DFT results

With r2SCAN+rVV10, we obtain for chalcopyrite silver aluminum selenide a volume of 24.3 Å³ per atom. As measured, it has a volume of 23.83 Å³/atom (diffraction).
Calculations on Bi1 Cd1 Cl1 O2 in No. 11 with vdW-DF2 yield a volume of 21.3 Å³ per atom. As measured, it has a volume of 18.65 Å³/atom (293 K, diffraction).
Calculations on half-Heusler TiCoSn with r2SCAN+D4 yield a volume of 17.2 Å³ per atom. As measured, TiCoSn (F-43m) has a volume of 17.97 Å³/atom (diffraction).
With OFR2, we obtain for Al3 Pt2 in No. 164 a volume of 15.8 Å³ per atom.
Calculations on neodymium orthoferrite perovskite with HSEsol yield a volume of 11.6 Å³ per atom. When it is measured, the volume is 11.82 Å³/atom (293 K, diffraction).
Calculations on titanium tetrachloride (TiCl4) in No. 14 with PBE0 yield a volume of 41.2 Å³ per atom. Measurements on it find a volume of 29.62 Å³/atom (150 K, diffraction).
With HSEsol, we obtain for Fe1 Ge3 K2 Se8 in No. 4 a volume of 28.8 Å³ per atom. In the lab, it shows a volume of 28.22 Å³/atom (153 K, diffraction).
Calculations on rock-salt CsF in Fm-3m with BLYP yield a volume of 30.0 Å³ per atom. In the lab, it shows a volume of 27.11 Å³/atom (diffraction).
With PBE+D3, we obtain for Ba2 Bi1 In1 S5 in No. 36 a volume of 26.8 Å³ per atom. When Ba2 Bi1 In1 S5 (Cmc21) is measured, the volume is 27.36 Å³/atom (293 K, diffraction).
Calculations on O5 S2 Sm2 Ti2 in No. 139 with rVV10 yield a volume of 15.8 Å³ per atom. As measured, it has a volume of 15.22 Å³/atom (diffraction).
With PET-MAD (a learned potential that was trained on r2SCAN), at its own relaxed structure and not DFT's, we obtain for platinum(II) sulfide (PtS) in No. 131 a volume of 18.6 Å³ per atom. Experimentally, it has a volume of 18.36 Å³/atom (diffraction).
With DFT (PBE), we obtain for 2H-tungsten diselenide a volume of 24.3 Å³ per atom. Experimentally, it has a volume of 20.15 Å³/atom (diffraction).